First-principles data

crystal  space group  case  method  result  expt.
Cu3SbS4  P-43m, #215  -  HISS  cell volume per atom 19.5 Å³/atom  Cu3SbS4 (I-42m): volume 19.55 Å³/atom (diffraction)
Ti4SiC2As  P-6m2, #187  -  DFT-r2SCAN  ab-plane electron-phonon resistivity at 300 K 22.43 uOhm cm; phonon-limited electrical resistivity ρ_c at 300 K 53.21 uOhm cm; dimensionless electron–phonon coupling λ_el-ph 0.278; mean free path of electrons at 300 K 8.601 nm  -
PbCd2S2Te  Imm2, #44  -  HISS  conduction-band effective mass 0.37 m0  -
intermetallic TaNb2Mo3  Cmmm, #65  -  DFT-r2SCAN  cell volume per atom 16.7 Å³/atom  -
rubidium tantalum fluoride (RbTaF6)  Fm-3m, #225  -  DFT-r2SCAN  cell length a 9.438 Å; density 3.005 g/cm³; average nearest-neighbor distance ⟨d_NN⟩ 2.020 Å; distance from tantalum to the closest atom in its first coordination shell 1.907 Å; maximum first-shell Ta–neighbour separation r_max 1.907 Å  -
CaZrN2  R-3m  at 3 GPa  LC-ωPBE  calculated minimum vertical band gap 7.237 eV  -
tantalum niobium boride (Ta2NbB6)  P6/mmm, #191  -  rev-vdW-DF2  near-Fermi-level density of states (DOS, window half-width ≈ 0.2 eV) 0.328 states/eV per atom  -
barium phosphide (Ba3P2)  P-3m1, #164  -  DFT-r2SCAN  cell volume per atom 35.9 Å³/atom  -
gold tin lead antimonide (Au4SnPbSb4)  C2/m, #12  -  DFT-r2SCAN  near-Fermi-level density of states (DOS, window half-width ≈ 0.4 eV) 0.444 states/eV per atom; highest zone-center phonon frequency of the computed cell 124.4 cm⁻¹  -
intermetallic EuNi3  R-3m, #166  -  DFT-r2SCAN  softest optical mode frequency at q = 0 (negative if unstable) 61.59 cm⁻¹  -
cadmium tin telluride (Cd3Sn2Te5)  C2/m, #12  -  DFT-PBEsol  cell volume per atom 28.4 Å³/atom  -
yttrium silicide (YSi)  P21/m, #11  -  WC  near-Fermi-level density of states (DOS, window half-width ≈ 0.4 eV) 0.551 states/eV per atom  -